At the r2SCAN level, KCuGe(110) surface (space group No. 198) shows a surface energy γ of 0.5 J/m2.

At the r2SCAN level, Ba2Gd5Sb3Te4 (space group No. 156) shows a bulk elastic modulus of 51 GPa.

According to r2SCAN+rVV10, SrSnSe2(011) surface (space group No. 14) (remark: perhaps lowered by a distortion) has a surface energy γ of 0.5 J/m2.

At the HSE06 level, Ag2HgSiSe4 (space group No. 31) shows a calculated bandgap of 1.0 eV.

At the r2SCAN+U level, Ni16CrSi7O32 (space group P-43m) shows a bulk elastic modulus of 222 GPa.

According to r2SCAN, WPt3 (space group C2/m) has a density ρ of 20.96 g cm⁻³, a decomposition energy ΔE_d (compound minus competing phases) of -5 meV per atom, a cohesion energy of 6.56 eV per atom and a N(E_F) of 0.45 per eV per atom.

At the r2SCAN level, TmTiO3Cl (space group No. 12) shows a separation between the self-trapped electron level and the bottom of the conduction band of 1.27 eV and an E_ST (electron) of 0.47 eV.

According to r2SCAN, NiPt (space group No. 6) has an enthalpy of formation of -0.1 eV per atom. In experiments on NiPt (P4/mmm), the formation enthalpy is -19 kJ/mol (298 K, calorimetry).